Calculated properties

| crystal | symmetry | functional | result | measured |
|---|---|---|---|---|
| V5Ge3 | I4/mcm | vdW-DF3-opt2 | cell length a 9.515 Å; c 4.805 Å | a = 9.566, c = 4.841 Å (polycrystal, powder X-ray diffraction) |
| cubic perovskite potassium zinc fluoride | - | vdW-DF-cx | cell length a 4.072 Å | a = 4.055 Å (cubic perovskite, X-ray diffraction) |
| beta-NaFeO2-type lithium thioindate | - | optB88-vdW | cell length a 6.947 Å; lattice parameter b 8.075 Å; c 6.553 Å | a = 6.874, b = 8.033, c = 6.462 Å (orthorhombic wurtzite-type (beta-NaFeO2 type), Pna21 setting, X-ray diffraction, on the paper's own axes) |
| tetragonal potassium copper fluoride | I4/mcm | revPBE+D3 | cell length a 5.950 Å; c 7.946 Å | a = 4.141 Å (tetragonal polytype, I4/mcm, perovskite subcell) |
| fcc copper | - | vdW-DF2 | cell length a 3.754 Å | a = 3.61 Å (cubic) |
| pyrite-type platinum diantimonide | - | r2SCAN+D4 | cell length a 6.481 Å | a = 6.44 Å (pyrite type) |
| wurtz-stannite copper zinc silicon sulfide | - | OFR2 | cell length a 7.282 Å; lattice parameter b 6.374 Å; c 6.094 Å | a = 7.437, b = 6.4, c = 6.139 Å (single crystal, 296 K, single-crystal X-ray diffraction, on the paper's own axes) |
| rutile NiF2 | P42/mnm | vdW-DF3-opt2 | cell length a 4.655 Å; c 3.078 Å | a = 4.651, c = 3.084 Å (tetragonal) |